Calculated properties

According to PBEsol, a (010)-oriented surface of GaAl3N4 [Cm, no. 8] (4.7 Å film) has a CBM depth below vacuum of 3.65 eV.
At the LDA (VWN) level, a sheet of TiSnSe4 [P2/m] (2 layers) shows a density of states N(E) averaged over approximately EF ± 0.2 eV of 0.237 states/eV per atom.
According to r²SCAN, In3Al3P2As4 [C222] has a hole conductivity effective mass (directional harmonic mean) of 0.192 m₀.
At the PBE0 level, a Se dopant on a Cl site in Li2ZnCl4 [I4_1/amd, no. 141] (1 in 16) (remark: doubtful) shows a theoretical largest gap near EF of 3.300 eV, a net spin magnetic moment per cell of 1 Bohr magnetons and a maximum local spin moment of 0.535 Bohr magnetons.
According to PBEsol+D3(BJ), the (110) surface of BeZnSe2 [I-42d] (9.7 Å film) (remark: doubtful: it includes the strain energy of another functional's geometry) has a surface energy of 0.88 J/m^2.
At the SevenNet-l3i5+D3(BJ) (machine-learned potential) level, In3PAs2 [C2, no. 5] shows a volume per atom of 27.6 Å^3/atom.
According to PBEsol, rosiaite (PbSb2O6) has a relative permittivity εr (electronic contribution, averaged over directions) of 4.514 and a zero-frequency electronic refractive index (directional average) of 2.125. Measurements on PbSb2O6 (P-31m) find a refractive index of 1.92 (at 589 nm, along c, immersion in Cargille liquids).
At the PBE level, a (0001)-oriented slab of TaSi2 (about 9 Å thick, with Hf for the outermost Ta) shows a density of states N(E) averaged over approximately EF ± 0.2 eV of 0.594 states/eV per atom.
According to PBE+D3(BJ), a freestanding sheet of 3R-WS2 (3 layers) (remark: doubtful) has a valence band maximum below the vacuum level of 5.03 eV. Experimentally, WS2 (R3m) has an ionisation energy of 5.74 eV (film, 1 layer).
According to PET-OMat-S (machine-learned potential), a neutral In-on-Al antisite defect in Cu2InAlO4 [Pnnm, no. 58] (32-atom cell, from the pure elements) has an E_f of 3.83 eV.
At the r2SCAN+D3(BJ) level, a freestanding sheet of Bi4SSe5 [Pm, no. 6] (2 layers) (remark: doubtful) shows a valence band maximum below the vacuum level of 5.73 eV.
At the PBEsol level, Bi substituting for Si in Hg6Si2O7 [C2/m] (1 in 4) shows a theoretical largest gap near EF of 1.143 eV and a theoretical energy gap between occupied and unoccupied states of 0.000 eV.
At the LAK level, a neutral As-on-S antisite (next to 1 P) in Na6AsPS8 [P-4] (32-atom cell, from the pure elements) (remark: doubtful: it includes the strain energy of another functional's geometry) shows an E_f of 2.54 eV.
At the r²SCAN level, a neutral Bi-on-Na antisite defect in NaBiH6 [R-3, no. 148] (under -1.5% of biaxial strain in the (0001) plane, 32-atom cell) shows a density of states N(E) averaged over approximately EF ± 0.4 eV of 0.110 states/eV per atom.
At the r²SCAN level, a (11-20)-oriented surface of IrCu [R-3m, no. 166] (4.0 Å film) shows a mean nearest-neighbor separation of 2.511 Å, a film thickness (nucleus to nucleus) of 2.531 Å and a shortest interatomic distance of 2.430 Å.
According to PBE, a neutral N vacancy (next to 6 Sc) in Sc3AlN4 [Pm-3m, no. 221] (32-atom cell, from the pure elements) has an E_f of 3.79 eV.
At the LDA level, a neutral W vacancy (next to 6 Se) in WSSe [P-6m2, no. 187] (24-atom cell) shows a net spin magnetic moment per cell of 0.000 Bohr magnetons and a maximum local spin moment of 0.000 Bohr magnetons.
At the HSE03 level, a (11-20)-oriented surface of Al3PAs2 [P3m1, no. 156] (7.9 Å film) shows a theoretical minimum direct energy gap of 1.890 eV.
At the PBE level, a (001)-oriented surface of Cu2Sb-type MnAlGe [P4/nmm, no. 129] (5.8 Å film) (remark: doubtful) shows a density of states N(E) averaged over approximately EF ± 0.2 eV of 0.432 states/eV per atom and a spin polarization near the Fermi level of 25.22 %.
At the PBEsol level, a (001)-oriented slab of CoRu (about 12 Å thick, with Mn for the outermost Ru) shows a magnetic moment of 0.76 Bohr magnetons per atom.
According to HSE06, hexagonal diamond Si has a theoretical band gap of 1.33 eV. When it is measured, the band gap is 1.2 eV (4-layer polytype, optical transmission).
At the r²SCAN level, a C dopant on a N site in w-BN (1 in 18) shows a length of lattice vector a of 2.552 Å, a c-axis length of 4.228 Å, an average distance from the dopant site to its 4 nearest neighbors of 1.580 Å and a relative change in mean atomic volume of 0.843 %.
At the PBE level, Ca2Ir2S5O [Amm2, no. 38] shows a volume per atom of 18.0 Å^3/atom.
According to B3LYP, zircon-type CaCrO4 has a theoretical band gap of 3.94 eV.